First-principles data

When WSi₂ (tungsten disilicide) (space group P4/mmm) is calculated with PET-OMat-S (machine-learned potential), the V/N is 16 Å3/atom. Experimentally, WSi2 (I4/mmm) has a volume of 13.48 Å³/atom (diffraction).
We ran rev-vdW-DF2 on Pb5Ge3O8 (space group Cm) (-3% biaxial strain in the (010) plane) and found that its V/N is 17 Å3/atom.
When Cd2HgF6 (space group Immm) is calculated with GGA-PBEsol, the V/N is 13 Å3/atom.
When HfGeO₄ (hafnium germanate) (space group P4̄m2) (at 20 GPa) is calculated with GGA-PBE, the V/N is 10 Å3/atom. As measured, HfGeO4 (I41/a) at ambient pressure has a volume of 10.34 Å³/atom (diffraction).
We ran r²SCAN on AlB2-type zirconium diboride (space group P6/mmm) (+1.2% uniaxial strain along [11-20]) and found that its V/N is 10 Å3/atom. Experiment gives unstrained ZrB2 (P6/mmm) a volume of 10.18 Å³/atom (diffraction).
When ordered Zn₀.₅Cd₀.₅Te (space group P4̄m2) (at 1.5 GPa) is calculated with bond-order (force field), the V/N is 30 Å3/atom.
We ran vdW-DF-cx on PbSi3C3Sn (space group R3m) and found that its V/N is 15 Å3/atom.
When B1 In1 N1 P1 (space group P3m1) (at 8 GPa) is calculated with GGA-PBEsol, the V/N is 13 Å3/atom.
We ran GFN1-xTB (tight binding) on Mo1 Re1 S8 W2 (space group P3m1) (at 4 GPa) (remark: doubtful: it relaxed to a cell whose proportions differ from the given one's by over 8%) and found that its V/N is 16 Å3/atom.
We ran r2SCAN+rVV10 on Au1 Pd1 (space group R3̄m) and found that its V/N is 16 Å3/atom.
When ordered Hg₀.₅Zn₀.₅Se (space group P3m1) (P3m1 order with 12% unlike pairs) is calculated with GGA-PBEsol, the V/N is 26 Å3/atom.
We ran GGA-PBE on B20 cobalt monosilicide and found that its V/N is 11 Å3/atom.